First-principles data

DFT-PBEsol run on w-BN (P63mc) finished: compression modulus = 386 GPa; vs observed: bulk modulus 400 GPa (wurtzite, 300 K)
PET-OMat-S (machine-learned potential) run on trigonal Sc3GaAl2N6 (P3m1, no. 156) finished: compression modulus = 154 GPa
PET-OMat-S (machine-learned potential) run on monoclinic In5GaSb6 (Pm, no. 6) finished: compression modulus = 40 GPa
PET-MAD-S 1.6 (machine-learned potential) run on rhombohedral TaNbSi2 (R-3m, no. 166) finished: compression modulus = 154 GPa
DFT (LDA) run on rhombohedral MgSiN2 (magnesium silicon nitride) (R3m, no. 160) finished: compression modulus = 168 GPa; vs observed: MgSiN2 (Pna21): bulk modulus 184 GPa (powder)
DFT (LDA) run on SnSi7 (P-43m) finished: compression modulus = 87 GPa
DFT-r2SCAN run on rhombohedral Cd2STe (R3m, no. 160) finished: compression modulus = 43 GPa
MACE-MPA-0 (machine-learned potential) run on IrNiSi4 (P4/mmm) finished: compression modulus = 170 GPa